Simulation summary

* tungsten selenide (WSe₂), free-standing 2D crystal: DFT-PBE E_vac − E_VBM 5.08 eV
* Cd-Ag-Zn compound CdAgZn₂ (Fm-3m): MACE-MPA-0 (machine-learned potential) (remark: without LO-TO splitting) highest optical phonon frequency at Γ 125 1/cm
* V6GeSi (Pm-3), -2.4% uniaxial strain along [001]: SevenNet-l3i5 (machine-learned potential) atomic volume 13.2 Å³/atom
* RbLiS (P63/mmc): GW (G0W0@PBE) calculated minimum direct energy gap 4.163 eV
* barium tin sulfide (BaSnS₂) (R-3m): PET-OMat-S (machine-learned potential) c44 35.72 GPa, Poisson's ratio νH in the Hill approximation 0.275, polycrystalline longitudinal sound velocity 4.137 km s⁻¹, isotropic aggregate VS 2.304 km s⁻¹, θD from elastic constants 247.2 K [expt.: BaSnS2 (monoclinic, P21/c): Debye temperature = 198 K (powder, calorimetric, heat capacity)]
* LiCuBr2 (P-4m2), +1.5% biaxial strain in the (001) plane, other dimensions held: PBE+D3(BJ) E(ε) − E(0) 1.399 meV per atom, ⟨σ∥⟩ (tension positive) 0.728 GPa
* V-Ag compound VAg₃ (Pm-3m): DFT-PBE unit-cell parameter a 4.134 Å, mass density 8.801 g/cm^3, nearest-neighbor distance averaged over all atoms 2.923 Å, d_min(Ag–first shell) 2.923 Å, longest center-to-vertex distance in the Ag coordination polyhedron 2.923 Å
* AgSbSe₂ (P3m1), under 2 GPa pressure: DFT-PBEsol atomic volume 27.6 Å³/atom
* scandium gallium oxide (ScGaO₃) (Cm): DFT-PBE mass density 4.654 g/cm^3, nearest-neighbor distance averaged over all atoms 1.962 Å, unit-cell parameter a 12.01 Å, cell length b 3.130 Å, unit-cell parameter c 6.448 Å, β (conventional cell) 106.6 degrees
* barium strontium tin oxide (Ba₂SrSn₃O₉) (Pmmm), at the lattice parameters of Ba₂SrTi₃O₉: DFT-PBE nearest-neighbor distance averaged over all atoms 2.159 Å, mean distance d_avg of the 5 nearest atoms from the Sn site 1.999 Å
* W-Ti compound WTi (Imma): DFT-PBE mass density 11.79 g/cm^3, nearest-neighbor distance averaged over all atoms 2.702 Å, unit-cell parameter a 3.194 Å, cell length b 4.518 Å, unit-cell parameter c 9.042 Å, mean distance d_avg of the 8 nearest atoms from the Ti site 2.801 Å
* Ga5AlN6 (P3m1): GFN1-xTB (tight binding) atomic volume 12.8 Å³/atom
* Mo₃VS₂Te₆ (Pmm2), ε_biax = +1.5% in the (010) plane: rev-vdW-DF2 atomic volume 24.1 Å³/atom
* Co5Ni2SiGe3 (P-6m2), at 9 GPa: DFT-PBEsol volumetric change -4.012 %
* rubidium chromium molybdenum oxide (Rb₂CrMo₃O₁₂) (R-3m): PBE+U atomic volume 15.0 Å³/atom
* As2S3, sheet, +2% uniaxial strain in its plane, at right angles to a shortest lattice vector, other dimensions held: PET-MAD-S 1.6 (machine-learned potential) (remark: doubtful: it relaxed to a cell whose proportions differ from the given one's by over 8%) frequency of the lowest Γ-point optical mode (negative values denote imaginary frequencies) 35.49 1/cm
* ilmenite CdSnO₃: DFT-PBEsol (remark: doubtful) mean clamped-ion dielectric constant 4.971, directionally averaged long-wavelength refractive index 2.230
* ZrPd3Si3Ge (Pm): DFT-PBE electronic DOS in a window of about ±0.2 eV centered on the Fermi energy 0.397 states/eV per atom
* lithium nickel aluminum oxide (Li₂NiAlO₄) (C2/m), ε_biax = -1.5% in the (001) plane: DFT-PBE magnetic moment 0.12 μB/atom
* Ba3Ca3GaBiO2 (P-4m2): DFT-r2SCAN (remark: doubtful) electronic DOS in a window of about ±0.2 eV centered on the Fermi energy 0.133 states/eV per atom
* SnSi4C5 (Imm2), -3% biaxial strain in the (001) plane: GFN1-xTB (tight binding) E(ε) − E(0) 22.71 meV per atom, ⟨σ∥⟩ (tension positive) -10.75 GPa
* FeVN₂Cl₂ (P-6m2), -1% uniaxial strain parallel to [1-100]: rev-vdW-DF2 atomic volume 15.2 Å³/atom
* rock-salt BaS (Fm-3m): DFT-r2SCAN formation energy per atom -2.43 eV atom⁻¹ [expt.: formation enthalpy = -443.5 kJ/mol, or -2.298 eV/atom (NaCl type, 298 K)]
* TaWO4 (Cmmm): DFT-PBE mass density 10.17 g/cm^3, nearest-neighbor distance averaged over all atoms 2.012 Å, unit-cell parameter a 7.062 Å, cell length b 7.105 Å, unit-cell parameter c 2.791 Å, mean distance d_avg of the 6 nearest atoms from the W site 2.042 Å